DFT results

Compound & Space group & Case & observed & Theory & Volume [Å³/atom] \\
\hline
HfWTi3C5 & R3m & +1% uniaxial strain along [0001] & - & GGA-PBEsol & 10.5 \\
OsRuB₄ & Pmm2 & (001) in-plane biaxial strain of +2% & - & GGA-PBEsol & 9.2 \\
InGaAl₂O₆ & R3 & +4.5% uniaxial deformation along [11̄00] & - & MACE-MPA-0 (machine-learned potential) & 10.2 \\
hexagonal Na3Bi & P63/mmc & - & - & r²SCAN & 29.3 \\
MgCu₂ & Fd3̄m & at 5 gigapascals & MgCu2 (Fd-3m) at ambient pressure: volume = 14.42 Å³/atom (diffraction) & GGA-PBE & 13.8 \\
KSrCO₃F & P6̄m2 & +4.5% uniaxial deformation along [0001] & unstrained KSrCO3F (P-6m2): volume = 16.07 Å³/atom (293 K, diffraction) & LDA & 15.3 \\
InAlPAs & R3m & - & - & GGA-PBEsol & 24.1 \\
BaSrCaMgSi₂O₈ & P3m1 & -3% uniaxial deformation along [0001] & - & GGA-PBE & 13.0 \\
SiGe₃ & P4̄m2 & (001) in-plane biaxial strain of -3% & - & Tersoff (force field) & 21.1 \\
GaP & R3̄m & - & GaP (F-43m): volume = 20.24 Å³/atom (diffraction) & revPBE & 21.5 \\
K2NiF4-type Sr₂HfO₄ & - & - & - & PET-OMat-S (machine-learned potential) & 15.5 \\
Al₅InN₆ & P31m & - & - & PBEsol+D3(BJ) & 11.0 \\
Ag₂ClBr & R3̄m & - & - & GFN1-xTB (tight binding) & 23.4 \\
Ge3Si5 & Amm2 & -2.4% uniaxial strain along [010] & - & GGA-PBEsol & 20.8 \\
CsMnAs₃O₉ & R3 & - & - & PBE+U & 20.0 \\
W3Ag & R-3m & - & - & MACE-MPA-0 (machine-learned potential) & 16.0 \\